Computed values

1. rutile GeO2 (P42/mnm), at 300 K: r2SCAN lattice thermal conductivity 47 W/(m K), isotopically pure lattice thermal conductivity 49 W/(m K), lattice thermal conductivity in 100 nm grains 26 W/(m K), lattice thermal diffusivity 16 mm²/s, isochoric heat capacity 3.01 MJ/(m³ K), heat capacity weighted anharmonic linewidth percent of frequency 0.86; vs lab value: GeO2 (P42/mnm): thermal conductivity 52.9 W/(m K) (film, 1100 nm, along c, 300 K, time-domain thermoreflectance)
2. As4Ba2In2Sr (C2/m, monoclinic), at 300 kelvin: r²SCAN+rVV10 lattice thermal conductivity 1.6 W/(m K), isotopically pure lattice thermal conductivity 1.6 W/(m K), lattice thermal conductivity in 100 nm grains 1.2 W/(m K), lattice thermal diffusivity 1.2 mm²/s, isochoric heat capacity 1.35 MJ/(m³ K), heat capacity weighted anharmonic linewidth percent of frequency 2.2
3. Cu2SiSe3 (Cc), at 300 K: r2SCAN lattice thermal conductivity 3.6 W/(m K), isotopically pure lattice thermal conductivity 3.7 W/(m K), lattice thermal conductivity in 100 nm grains 1.7 W/(m K), lattice thermal diffusivity 2.0 mm²/s, isochoric heat capacity 1.86 MJ/(m³ K), heat capacity weighted anharmonic linewidth percent of frequency 3.7
4. BaCoLa2S5 (I4/mcm, tetragonal), at 300 kelvin: r2SCAN lattice thermal conductivity 1.5 W/(m K), isotopically pure lattice thermal conductivity 1.5 W/(m K), lattice thermal conductivity in 100 nm grains 1.2 W/(m K), lattice thermal diffusivity 0.94 mm²/s, isochoric heat capacity 1.61 MJ/(m³ K), heat capacity weighted anharmonic linewidth percent of frequency 3.0
5. As2O7Ti (C2/c, monoclinic), at 600 kelvin: r2SCAN lattice thermal conductivity 3.4 W/(m K), isotopically pure lattice thermal conductivity 3.4 W/(m K), lattice thermal conductivity in 100 nm grains 2.8 W/(m K), lattice thermal diffusivity 1.1 mm²/s, isochoric heat capacity 2.94 MJ/(m³ K), heat capacity weighted anharmonic linewidth percent of frequency 3.8
6. breyite (CaO3Si) (P-1, triclinic), at 600 kelvin: r2SCAN lattice thermal conductivity (a) 1.8 W/(m K), lattice thermal conductivity (b) 1.8 W/(m K), lattice thermal conductivity (c) 1.8 W/(m K)
7. ClLuO3Se (Pnma, orthorhombic), at 600 kelvin: r2SCAN lattice thermal conductivity 1.3 W/(m K), isotopically pure lattice thermal conductivity 1.3 W/(m K), lattice thermal conductivity in 100 nm grains 1.1 W/(m K), lattice thermal diffusivity 0.58 mm²/s, isochoric heat capacity 2.18 MJ/(m³ K), heat capacity weighted anharmonic linewidth percent of frequency 6.3
8. B2MnO6Zr (R-3, rhombohedral), at 300 kelvin: r²SCAN+U lattice thermal conductivity (a) 7.2 W/(m K), lattice thermal conductivity (b) 7.2 W/(m K), lattice thermal conductivity (c) 5.2 W/(m K)